Within hybrid DFT (HSE06), V(K)^{0} (next to 3 As, 3 K and 3 Rb) in As2 K5 Rb1 in #156 (24-atom simulation cell) is found to have a theoretical widest gap near the Fermi level of 0.323 eV, a theoretical gap between filled and empty levels of 0.000 eV, a net spin moment of the cell of 1 μB and a largest spin moment on one atom of 0.263 μB. Within B1WC, P(V) in LaVO4 (lanthanum vanadate) in #14 (dopant: P, 25%) is found to have a theoretical widest gap near the Fermi level of 5.034 eV and a theoretical gap between filled and empty levels of 5.034 eV. Experiment gives LaVO4 (P21/c) an optical gap of 3.4 eV (roughly, from a Tauc plot that assumes an indirect gap, at room temperature, by diffuse reflectance, on a polycrystal). Al(Si) in Hf2 O8 Si1 Ti1 in #119 (1/4 substitution) was studied in MGGAC, where its theoretical widest gap near the Fermi level equals 4.305 eV and its theoretical gap between filled and empty levels equals 0.035 eV. Within DD-r2SCANH, Si(N) (site 2 of 3) in Ca3N2 (calcium nitride) in #12 (1/12 substitution) is found to have a theoretical widest gap near the Fermi level of 1.590 eV, a theoretical gap between filled and empty levels of 1.590 eV, a net spin moment of the cell of 1 μB and a largest spin moment on one atom of 0.401 μB. Measurements on undoped Ca3N2 (α, anti-bixbyite, Ia-3) find a band gap of 1.55 eV. Within hybrid DFT (HSE06), In(Cd) (next to 1 Se and 3 Te) in Cd1 Hg1 Se1 Te1 in #3 (1/6 substitution) is found to have a theoretical widest gap near the Fermi level of 0.230 eV and a theoretical gap between filled and empty levels of 0.000 eV. S(O) in delafossite silver aluminate in #166 (1/26 substitution) was studied in EV93, where its theoretical widest gap near the Fermi level equals 1.601 eV and its theoretical gap between filled and empty levels equals 1.601 eV. Experimentally, undoped AgAlO2 (R-3m) has an optical gap of 3.6 eV (powder, diffuse reflectance). LiBa2ReN4 in P21/m was studied in DFT (r2SCAN), where its theoretical widest gap near the Fermi level equals 2.191 eV and its theoretical gap between filled and empty levels equals 2.191 eV. SrCrF4 in I4/mcm was studied in TASK, where its theoretical widest gap near the Fermi level equals 2.564 eV and its theoretical gap between filled and empty levels equals 2.564 eV. Within HSE12, Cd5 S4 Se3 Zn2 in #160 is found to have a theoretical widest gap near the Fermi level of 1.856 eV and a theoretical gap between filled and empty levels of 1.856 eV. Cd(Hg) in HgCN2 (mercury(II) cyanamide) in #14 (1/8 substitution) was studied in optB88-vdW, where its theoretical widest gap near the Fermi level equals 1.858 eV and its theoretical gap between filled and empty levels equals 1.858 eV. Se substituting for S (site 1 of 2) in Cu2Al2S3Te in C2 (1 in 12) was studied in CAM-B3LYP, where its theoretical widest gap near the Fermi level equals 5.339 eV and its theoretical gap between filled and empty levels equals 5.339 eV. Mg2SiO4 in P-3m1 was studied in hybrid DFT (HSE06), where its theoretical widest gap near the Fermi level equals 6.668 eV and its theoretical gap between filled and empty levels equals 6.668 eV. As measured, Mg2SiO4 (forsterite, Pnma) has an optical gap of 7.5 eV (single crystal, onset of absorption, possibly excitonic, band gap may be higher, optical transmission). V(Nb)^{0} (site 2 of 3) in Nb3 O10 Ta1 in #1 (28-atom simulation cell) was studied in r2SCAN+D3(BJ), where its theoretical widest gap near the Fermi level equals 2.419 eV and its theoretical gap between filled and empty levels equals 2.419 eV. O(F) (next to 1 Co and 2 Mg) in Co1 F4 Mg1 in #65 (12.5% O-doped, +1% (001) epitaxial strain ({001} in tetragonal indexing)) was studied in hybrid DFT (HSE06) (remark: doubtful), where its theoretical widest gap near the Fermi level equals 2.795 eV. Ga3 In1 Sb4 in #6 was studied in hybrid DFT (HSE06), where its theoretical widest gap near the Fermi level equals 0.263 eV and its theoretical gap between filled and empty levels equals 0.263 eV. Experimentally, Ga0.75In0.25Sb (alloy, F-43m) has a band gap of 0.5 eV (polycrystal, 300 K, electrical and optical). Within optPBE-vdW, Cs(i)^{0} in Cs1 Li1 Mg1 S2 in #119 (25-atom simulation cell) is found to have a theoretical widest gap near the Fermi level of 3.164 eV and a theoretical gap between filled and empty levels of 0.000 eV.